Simulation summary

| Compound | Symmetry | Case | Method | Remark | Computed band gap E_g [eV] | measured |
|---|---|---|---|---|---|---|
| NbTi₂N₃ | P3̄m1 | +0.8% biaxial strain in the (0001) plane | DFT-PBE | - | 0.00 | - |
| SnZrTe₄ | P4̄m2 | - | LAK | - | 0.00 | - |
| ZnMgO₂ | R3̄m | +3% uniaxial strain along [11-20], other dimensions held | mBJ | - | 3.95 | Mg0.5Zn0.5O (alloy): band gap 4.5 eV (film) |
| ZnCdTe₂ | P3m1 | +2% biaxial strain in the (0001) plane | RPBE | - | 0.88 | - |
| Cu2ZnZrS4 | I-42m | -2.25% uniaxial strain along [001], other dimensions held | DFT-PBEsol | - | 1.07 | - |
| Mo₃TaS₈ | P6̄m2 | -1.5% biaxial strain in the (0001) plane, other dimensions held | GFN1-xTB (tight binding) | doubtful: it relaxed to a cell whose proportions differ from the given one's by over 8% | 0.00 | - |
| wurtzite SiGe | P63mc | -3% uniaxial strain along [11-20] | mBJ | - | 0.76 | Si0.5Ge0.5 (alloy, amorphous): optical gap 1.43 eV (film, hydrogenated a-Si,Ge:H, about 50 at.% Ge, magnetron sputtered, Tauc plot) |
| Sn₂SbBr | Amm2 | at 1.5 GPa | DFT (r2SCAN) | - | 0.00 | - |
| SnO | Cmc2₁ | - | HSE06@PBE | - | 2.08 | SnO (P4/nmm): band gap 0.7 eV (indirect, optical absorption) |
| Ga₅InP₃As₃ | Pm | +3% uniaxial strain along [001], other dimensions held | PBE0@PBE | - | 1.81 | - |
| hexagonal GaP | - | +1.2% shear strain between [11-20] and [0001] | DFT-PBE | - | 1.28 | GaP (P63mc): band gap 2.19 eV (nanostructure, film, 10 K, photoluminescence excitation) |
| In4P2AsSb | P-4m2 | +1.5% biaxial strain in the (001) plane, other dimensions held | PW91 | - | 0.00 | - |
| ZrHf | R3̄m | - | SCAN | - | 0.00 | - |
| Ti₂LaNaO₆ | I4̄2m | +2.4% biaxial strain in the (100) plane | rev-vdW-DF2 | - | 1.95 | - |
| AlInAs₂ | P3m1 | - | GW (G0W0@PBE) | - | 1.00 | - |
| Ir3Co | Cmmm | +0.75% biaxial strain in the (001) plane | PW91 | - | 0.00 | - |
| PbB₂GeO₆ | R3̄ | +3% biaxial strain in the (0001) plane | DFT-PBE | - | 2.97 | - |
| NbAlPb₂O₆ | P4/mmm | - | HSE06@PBE | - | 2.28 | - |
| LiF | - | -1% uniaxial strain along [001] | DFT (r2SCAN) | - | 10.09 | unstrained LiF (Fm-3m): band gap 13.6 eV (direct, at zone centre) |
| InPt | Pm-3m | - | DFT-PBE | - | 0.00 | - |
| ZrMgO₃ | Cm | - | WC | - | 2.98 | - |
| Al₂Te₃ | R3 | - | GW (G0W0@PBE) | - | 1.49 | Al2Te3 (phase not stated): band gap 2.5 eV |
| SnSSe | P2/m | - | PBE+D3(BJ) | - | 0.72 | SnSSe (alloy, P-3m1): band gap 1.59 eV (nanostructure, diffuse reflectance) |
| wurtzite GaAs | P63mc | -2.4% biaxial strain in the (0001) plane | PBEsol0 | - | 1.83 | unstrained GaAs (F-43m): band gap 1.43 eV (bulk) |
| PtW₃ | Cmmm | at 4.5 GPa | PW91 | - | 0.00 | - |
| NaAsS2 | R-3m | at 4.5 GPa | PBE0@PBE | - | 2.45 | NaAsS2 (P21/c) at ambient pressure: band gap 2.23 eV |
| TiSiC₂ | P3m1 | -3% uniaxial strain along [0001] | DFT-PBEsol | - | 1.16 | - |
| In₅P₄As | Imm2 | - | PBE0 | - | 1.52 | - |
| GaScN₂ | Pmc2₁ | - | DFT (LDA) | - | 2.50 | - |
| NiCuAg₄Ge₂ | Pmm2 | on the lattice of Ag4CuNiSn2 | PW91 | - | 0.00 | - |
| CdZnS2 | R3m | -3% biaxial strain in the (0001) plane, other dimensions held | HSE06@PBE | - | 2.33 | - |
| cubic SnBaO₃ | - | started as Pm-3m | GW (G0W0@PBE) | - | 2.07 | band gap 3.0 eV |